In experiments on BaS3 (P-421m), the optical gap is 2.6 eV (give or take 0.1, at room temperature, from a Tauc plot of transmittance, on a polycrystalline film).
Task: estimate the PBEsol+D3(BJ) result for lanthanum incorporated on the barium sublattice (La_Ba) (10-fold site) in BaS3 [P21212, No. 18] (substituted fraction x = 1/8) (remark: doubtful: the moment doesn't fit the electron count, so bands are partly filled on this k-mesh).
Answer: calculated widest band gap in the vicinity of the Fermi level 0.726 eV and calculated energy of the lowest unoccupied state relative to the highest occupied state 0.000 eV

Task: estimate the MGGAC result for tin incorporated on the gallium sublattice (Sn_Ga) (site 1 of 2) in Al3Ga4P7 [Imm2, No. 44] (substituted fraction x = 1/8).
Answer: calculated widest band gap in the vicinity of the Fermi level 2.085 eV and calculated energy of the lowest unoccupied state relative to the highest occupied state 0.000 eV

Task: estimate the M05 result for In2Ga2Al3N7 [Cm].
Answer: calculated widest band gap in the vicinity of the Fermi level 3.483 eV and calculated energy of the lowest unoccupied state relative to the highest occupied state 3.483 eV

Q: What does r2SCAN give for a neutral sodium antisite on the aluminum site (Na_Al) in AlCs2F6Na [Fm-3m, No. 225] (40-atom supercell)?
A: The calculated widest band gap in the vicinity of the Fermi level is 8.223 eV and the calculated energy of the lowest unoccupied state relative to the highest occupied state is 0.000 eV.

Task: estimate the optB88-vdW result for a neutral selenium antisite on the lead site (Se_Pb) in MgPbSSe [P-6m2, No. 187] (32-atom supercell).
Answer: calculated widest band gap in the vicinity of the Fermi level 0.691 eV and calculated energy of the lowest unoccupied state relative to the highest occupied state 0.691 eV

Q: What does PBEsol give for bromine incorporated on the sulfur sublattice (Br_S) (site 1 of 2) in ordered PbS0.4Se0.2Te0.4 [Imm2, No. 44] (10% Br substitution) (remark: doubtful: the cells may differ in a second way, such as a distortion that only some of them made, so their differences needn't come from the stated change)?
A: The calculated widest band gap in the vicinity of the Fermi level is 0.222 eV.

Q: What does HSE06 give for a neutral oxygen interstitial (O_i) in cubic Cl3CsMn (30-atom supercell)?
A: The calculated widest band gap in the vicinity of the Fermi level is 4.427 eV, the calculated energy of the lowest unoccupied state relative to the highest occupied state is 4.427 eV, the M_tot per cell is 0.000 μB and the max. atomic spin moment ms is 4.587 μB.

Task: estimate the HSE06 result for Cl3Cs2I3Zr [Fmm2, No. 42].
Answer: calculated widest band gap in the vicinity of the Fermi level 2.957 eV and calculated energy of the lowest unoccupied state relative to the highest occupied state 2.957 eV

Task: estimate the HSE06 result for Zr substituting for La (site 2 of 4) in LaP2 [Cc] (1 in 8).
Answer: calculated widest band gap in the vicinity of the Fermi level 0.783 eV and calculated energy of the lowest unoccupied state relative to the highest occupied state 0.000 eV

Task: estimate the r2SCAN result for palladium incorporated on the scandium sublattice (Pd_Sc) in thortveitite (O7Sc2Si2) (10% Pd substitution) (remark: doubtful).
Answer: calculated widest band gap in the vicinity of the Fermi level 2.391 eV

Task: estimate the HSE06 result for Cs substituting for Ba (12-fold site) in Ba2Ta2O7 [Cmcm] (1 in 8) (remark: doubtful: the moment doesn't fit the electron count, so bands are partly filled on this k-mesh).
Answer: calculated widest band gap in the vicinity of the Fermi level 4.165 eV, calculated energy of the lowest unoccupied state relative to the highest occupied state 0.000 eV, M_tot per cell 0.500 μB and max. atomic spin moment ms 0.080 μB

Q: What does rVV10 give for Si substituting for As in AsOF [Pna21] (1 in 8)?
A: The calculated widest band gap in the vicinity of the Fermi level is 1.304 eV and the calculated energy of the lowest unoccupied state relative to the highest occupied state is 1.304 eV.

Experiment gives undoped Li3TaO4 (alloy, Fm-3m) a band gap of 4.65 eV.
Task: estimate the HSE06 result for a neutral Li vacancy (site 1 of 6) in Li3TaO4 [P2/c] (48-atom cell).
Answer: calculated widest band gap in the vicinity of the Fermi level 3.954 eV, calculated energy of the lowest unoccupied state relative to the highest occupied state 1.700 eV, M_tot per cell 1 μB and max. atomic spin moment ms 0.599 μB

Q: What does HSE06 give for a neutral Se vacancy (site 2 of 7) in Cd5Zn3SSe7 [R3m] (48-atom cell)?
A: The calculated widest band gap in the vicinity of the Fermi level is 1.681 eV and the calculated energy of the lowest unoccupied state relative to the highest occupied state is 1.681 eV.

As measured, Ag2GeK2Se4 (orthorhombic) has a band gap of 2.0 eV.
Q: What does HSE06 give for Ag2GeK2Se4 [Fddd, No. 70]?
A: The calculated widest band gap in the vicinity of the Fermi level is 2.084 eV and the calculated energy of the lowest unoccupied state relative to the highest occupied state is 2.084 eV.

Q: What does r2SCAN+D3(BJ)-ATM give for Se substituting for S (site 3 of 3) in Zn6S5Te [R3] (1 in 20)?
A: The calculated widest band gap in the vicinity of the Fermi level is 2.174 eV and the calculated energy of the lowest unoccupied state relative to the highest occupied state is 2.174 eV.